Calculated properties

monoclinic ordered Zn0.75Cd0.25S0.5Se0.25Te0.25 (No. 8), (001)-plane biaxial strain: +0.5% by r2SCAN meta-GGA -> lattice constant a 13.45 Å, lattice constant b 8.162 Å, lattice constant c 9.709 Å, density 4.998 g/cm³, mean distance to the nearest neighbour 2.432 Å, shortest distance from Te to its first shell of neighbours 2.581 Å
tetragonal SrTiO3 (I4/mcm), -2.4% biaxial strain in the (001) plane by DFT (PBE) -> lattice constant a 5.430 Å, lattice constant c 8.048 Å, density 5.136 g/cm³, mean distance to the nearest neighbour 2.086 Å, shortest distance from Sr to its first shell of neighbours 2.604 Å, longest distance from Sr to its first shell of neighbours 2.971 Å [experiment: unstrained SrTiO3 (I4/mcm): a = 5.511, c = 7.796 Å (diffraction); unstrained SrTiO3 (isometric, Pm-3m): density 5.13 g/cm³ (single crystal)]
Y3TaO7 (Cmcm), at 16 GPa by DFT (PBEsol) -> lattice constant a 7.124 Å, lattice constant b 10.17 Å, lattice constant c 7.281 Å, density 7.044 g/cm³, mean distance to the nearest neighbour 2.048 Å, shortest distance from O to its first shell of neighbours 1.944 Å
monoclinic ordered Ta0.375Nb0.625N (No. 6) by DFT (PBEsol) -> lattice constant a 5.112 Å, lattice constant b 5.530 Å, lattice constant c 5.911 Å, density 11.13 g/cm³, mean distance to the nearest neighbour 2.185 Å, β of the conventional cell 90.01 °